DFT results

* CsCdAuS2 (Cmme, no. 67): r2SCAN+rVV10 mean atomic volume 27.6 Å³ per atom; vs measured: volume = 27.93 Å³/atom (diffraction)
* Os2SbAsTe2 (P2_1, no. 4): r2SCAN meta-GGA mean atomic volume 21.4 Å³ per atom
* Lu4Os3Ga5 (Amm2, no. 38): DFT (PBE) mean atomic volume 17.9 Å³ per atom
* YWO4 (P-1): r2SCANh mean atomic volume 13.0 Å³ per atom
* BaZnGe (Pnma, no. 62): r2SCAN meta-GGA mean atomic volume 25.1 Å³ per atom; vs measured: BaZnGe (P63/mmc): volume = 27.68 Å³/atom (diffraction)
* Li3In2GaSn3 (Imm2, no. 44): r2SCAN meta-GGA mean atomic volume 24.1 Å³ per atom
* MnF3 (manganese trifluoride) (I4_1/a, no. 88): r2SCAN+U mean atomic volume 17.5 Å³ per atom; vs measured: MnF3 (C2/c): volume = 12.55 Å³/atom (diffraction)
* La3Cr2N6 (I4/mmm, no. 139), no spin: r2SCAN meta-GGA mean atomic volume 13.4 Å³ per atom